First-principles data

| Formula | Symmetry | Case | experiment | Functional | E$_f$ [eV atom⁻¹] |
|---|---|---|---|---|---|
| MgI | P$\bar{3}$m1 | - | - | rev-vdW-DF2 | -0.6 |
| Cs$_3$S$_5$ | P1 | - | - | r2SCAN+rVV10 | -0.9 |
| RhCuK$_2$Cl$_6$ | C2/m | - | - | rev-vdW-DF2 | -1.3 |
| 3R-MoSe$_2$ | - | - | MoSe2 (P63/mmc): formation enthalpy = -234.2 kJ/mol, or -0.8091 eV/atom (powder, 298.15 K, fluorine-combustion calorimetry) | optB86b-vdW | -0.7 |
| ULaSe$_2$ | R$\bar{3}$m | - | - | r²SCAN | -1.8 |
| Pb$_2$Pt$_2$Ti$_3$ | I4/mmm | non-spin-polarized | - | r2SCAN+rVV10 | -0.4 |
| LaPoF | P6$_3$/mmc | - | - | r2SCAN+rVV10 | -2.9 |
| Ru$_2$YSi$_2$ | I4/mmm | - | - | GGA-PBE | -0.9 |